Calculated properties

compound; symmetry; case; theory; remark; result; experimental value
Na7Co2O6; C2/c; -; r2SCAN meta-GGA; -; "lattice constant a 14.533 Å; b 5.694 Å; lattice parameter c 10.480 Å; β angle 105.42 degrees"; -
cubic SiB6; -; -; SCAN; -; lattice constant a 4.116 Å; a = 4.13 Å (diffraction)
vacancy-ordered layered perovskite Cs3Bi2Br9; -; -; optB88-vdW; -; "lattice constant a 7.935 Å; lattice parameter c 9.855 Å"; a = 7.972, c = 9.867 Å (diffraction)
cubic double perovskite Ba2ZnWO6; -; -; PBE+D3; -; enthalpy of formation -2.52 eV/atom; -
HgCr2S4; Fd-3m; -; HSE06+D3; "D3 may have made this false; without LO-TO splitting"; maximum zone-center phonon frequency (no LO-TO splitting) 405 1/cm; -
IrO2; P42/mnm; -; LAK; -; "lattice constant a 4.538 Å; lattice parameter c 3.192 Å"; a = 4.517, c = 3.159 Å (powder, from Ir-Ir distances fitted to Ir L3-edge EXAFS)
AlB2-type TiB2; -; -; LAK; -; "modulus of elasticity in shear (isotropic) 274 GPa; orientation-averaged Young's modulus 611 GPa; isotropic transverse contraction ratio 0.113; second-order elastic constant C11 689 GPa; second-order elastic constant C12 61.6 GPa; second-order elastic constant C13 104 GPa"; shear modulus 263 GPa, Young's modulus 548 GPa (polycrystal, 98.9% dense, micro-indentation at 3 N), Poisson's ratio 0.11 (ceramic, hot pressed), C11 690 GPa (single crystal), C12 49 GPa (by resonant ultrasound spectroscopy, on a single crystal), C13 98.4 GPa (single crystal, 300 K, rectangular parallelepiped resonance)
CsCu2I3; Cmcm; -; rev-vdW-DF2; -; V/N 34.3 Å³ per atom; volume 35.30 Å³/atom (diffraction)
Cr; Im-3m; -; HSEsol; -; incompressibility 110 GPa; bulk modulus 162 GPa (bcc, 298 K, from elastic constants)
hexagonal Mn3Ge; P6_3/mmc; -; GGA-PBEsol; -; local spin moment on Mn 1.69 μB; ordered moment 2.2 μB (for Mn, give or take 0.1, at 10 K, by polarised neutron diffraction, on a single crystal)
tetragonal TlSe; I4/mcm; on the r2SCAN+rVV10 structure; DD-r2SCANH; without spin–orbit coupling, which may invert its bands; calculated bandgap energy 0.55 eV; band gap 0.74 eV (298 K)
BaCuB2O5; C2; -; HSE06 hybrid DFT; -; electronic contribution to the dielectric constant 2.91; -